DFT results

Calculations on Pb2OS (P2_1/m) with r²SCAN yield an ion-clamped dielectric constant of 8.69.
Calculations on delafossite CuScO2 (R-3m) with r²SCAN+rVV10 (remark: without LO-TO splitting) yield a highest phonon wavenumber at q = 0 (without LO–TO splitting) of 707 cm-1.
Calculations on MoPtSi (Pnma) with r²SCAN yield a V/N of 14.4 Å³/atom.
With r²SCAN, we obtain for SrMg2MoN4 (I-42m) a calculated EP at the smallest direct gap of 0.94 eV.
With r²SCAN, from the optical spectrum, we obtain for Mg5Ga3 (I4/mcm) a free-carrier plasma energy of 5.35 eV.
Calculations on Sm3NbO7 (Ama2) with r²SCAN, of the electrons alone, at long wavelengths yield an index of refraction (n) of 2.128 and an optical anisotropy Δn of 0.042.
With r²SCAN, we obtain for CaReH8 (Cm) a V/N of 8.5 Å³/atom.
With r²SCAN, we obtain for PuPt4Ge12 (Im-3) a formation energy per atom of -0.35 eV per atom.
Calculations on Nb3SiB5 (P-62m) with r²SCAN yield a formation energy per atom of -0.47 eV per atom.
Calculations on Y2PdPt (Fm-3m) with r²SCAN yield a formation energy per atom of -1.10 eV per atom.
With HSE06, we obtain for Ag3HgAsO4 (P1) a calculated band gap of 1.94 eV.
Calculations on CsZnCl3 (Amm2) (gap: HSE06) with the Bethe-Salpeter equation (on r²SCAN's bands) yield a Bethe-Salpeter binding energy Eb of the first singlet exciton of 0.738 eV, an energy of the first bright exciton relative to the lowest singlet exciton of 0.000 meV, a total oscillator strength of the lowest bright exciton of 0.74 per nm³, a polarization-maximized oscillator strength of the lowest bright excitonic transition of 2.2 per nm³ and an E(S1) − E(T1) of 265.0 meV.
With PBEsol, we obtain for YMg2 (I4/mmm) a V/N of 25.3 Å³/atom. Experimentally, YMg2 (P63/mmc) has a volume of 25.47 Å³/atom (diffraction).
Calculations on V3GeN (Cmcm) with r²SCAN yield a square root of the Fermi-surface average of v_F² of 2.67 10⁵ m/s.
Calculations on LaGe2O5F (Cm) with HSE06 yield a calculated band gap of 6.00 eV.
Calculations on Rb2K2I (P-3m1) with r²SCAN+rVV10 yield a V/N of 69.1 Å³/atom.